BaPbS2 (barium lead sulfide) [R-3m], (11-20) face, 8.7 Å thick film | HSE06@PBE | ionization energy: 4.44 eV
Pb6S5Se [C2/m], (1 0 0) face, 12.8 Å thick film | RPBE | ionization energy: 4.39 eV
ordered WS1.75Te0.25 [P3m1], phosphorus substituting for sulfur (PS) (site 2 of 7), substituted fraction x = 1/21 | PBE+D3(BJ) | lattice constant a: 3.201 Å | lattice constant c: 24.34 Å | mean distance from the doped site to its 3 nearest neighbours: 2.429 Å | change in volume per atom: -0.867 %
HfVO4 (hafnium vanadium oxide) [Pc], (0 1 0) face, 9.9 Å thick film | PBE | largest spin moment on one atom: 1.064 μB
ordered Sb2Se1.5Te1.5 [Pm] | r2SCAN+D4 | calculated band gap: 0.26 eV; vs measured: Sb2Se1.5Te1.5 (alloy): optical gap = 0.09 eV (optical properties)
InAlGaN3 [Cc] | PBEsol | energy of formation: -0.68 eV/atom
InGa2AlSb3As [Cm] | PET-OMAD-S (machine-learned potential) | longitudinal speed of sound in a polycrystal: 3.964 km/s | transverse speed of sound in a polycrystal: 2.210 km/s | elastic Debye temperature: 239.5 K
AgInSe2 [P4/nmm] | WC | density of states within about 0.2 eV of the Fermi level: 0.287 states/eV per atom
L10 PdZn, neutral zinc antisite on the palladium site (ZnPd), 32-site supercell, μ_Zn at the Zn-rich limit | PET-MAD-S 1.6 (machine-learned potential) | defect formation energy: 0.04 eV
wurtzite gallium phosphide [P63mc], (10-10) face, 10.1 Å thick film | HSE06@PBE | electron affinity: 3.48 eV; vs measured: GaP (F-43m): electron affinity = 3.8 eV
ordered CdS0.5Se0.5 [P3m1], neutral selenium-site vacancy (VSe) (site 3 of 3), supercell of 36 atoms | PBEsol | mean outward shift of the defect site's first shell of neighbours: -0.520 Å | largest shift of a host atom: 0.605 Å
nickel trialuminide [C2/m], (0 1 0) face, 8.3 Å thick film | PBEsol | work function: 4.35 eV
ZrTaIr2Si2 [Pmn21], neutral Zr vacancy, 24-atom cell | r2SCAN | density of states within about 0.4 eV of the Fermi level: 0.514 states/eV per atom
TiVO4 [Pmn21], (100) surface, 3.7 Å film | PBE+U (remark: doubtful: it includes the strain energy of another functional's geometry) | surface energy: 0.45 J/m2
ZrNiGe2 (zirconium nickel germanide) [Pmn21] | PET-OMat-S (machine-learned potential) | energy of formation: -0.45 eV/atom
ordered ZrSi1.25Ge0.75 [Cm] | MACE-MPA-0 (machine-learned potential) | transverse speed of sound in a polycrystal: 4.202 km/s | elastic Debye temperature: 534.5 K
Bi2O2Se [I4/mmm] | PBE | volume: 19.7 Å³/atom; vs measured: volume = 18.49 Å³/atom (diffraction)
LuTiN2 (lutetium titanium nitride) [P4/mmm], (1 1 0) face, 8.9 Å thick film | MACE-MPA-0 (machine-learned potential) | surface energy: 1.05 J/m2
Zr6CN5 [P-3m1], neutral N vacancy (site 3 of 3), 36-atom cell, from the pure elements | PBEsol (remark: doubtful) | defect formation energy: 3.36 eV
zinc orthostannate [Pbam], (0 1 0) face, 14.6 Å thick film | HSE06@PBE | ionization energy: 7.60 eV; vs measured: Zn2SnO4 (Fd-3m): ionisation energy = 7.94 eV
ordered Sn0.5Si0.5O2 [Pmn21], (1 0 0) face, 4.4 Å thick film | PBEsol (remark: doubtful: the gap is so narrow that the bands may be crossed or inverted) | calculated band gap: 0.05 eV
Si2CGe [P3m1], boron substituting for carbon (BC) (site 2 of 2), 12.5% B substitution | PBE (remark: doubtful) | density of states within about 0.4 eV of the Fermi level: 0.121 states/eV per atom
zinc-blende gallium nitride [F-43m], (1 1 0) face, 4.8 Å thick film | PBE0@PBE | electron affinity: 3.68 eV; vs measured: GaN (P63mc): electron affinity = 4.1 eV
vanadium nitride [P63mc], (11-20) face, 8.9 Å thick film | PBEsol | work function: 3.98 eV; vs measured: VN (Fm-3m): work function = 3.56 eV
intermetallic TiCu [P-6m2], (11-20) face, 4.1 Å thick film | PBEsol (remark: doubtful: it includes the strain energy of another functional's geometry) | surface energy: 1.82 J/m2
ordered InP0.8As0.2 [R3m] | PBE | lowest optical phonon at the zone centre (negative if imaginary): 35.41 cm⁻¹
ScGeSbTe4 [R3m], neutral scandium antisite on the antimony site (ScSb), relative to the pure elements, supercell of 28 atoms | r2SCAN+rVV10 | defect formation energy: -3.18 eV
wurtzite indium antimonide, (11-20) face, 11.4 Å thick film | HSE06 | ionization energy: 5.06 eV; vs measured: InSb (F-43m): ionisation energy = 4.8 eV (sum of gap and electron affinity)
tantalum nitride, (11-20)-oriented film, roughly 9 Å in thickness, outermost Ta sites occupied by Mo | PBE | density of states within about 0.2 eV of the Fermi level: 0.537 states/eV per atom
ordered Cd0.5Zn0.5Te [P3m1] | r2SCAN | lattice constant a: 4.464 Å | lattice constant c: 7.395 Å
In3GaSbP3 [R3m] | PBE | volume: 27.3 Å³/atom
Li4NF [I41/a], carbon substituting for nitrogen (CN), substituted fraction x = 1/8 | PBEsol | lattice constant a: 4.864 Å | lattice constant c: 9.894 Å | mean distance from the doped site to its 8 nearest neighbours: 2.138 Å | change in volume per atom: 1.698 %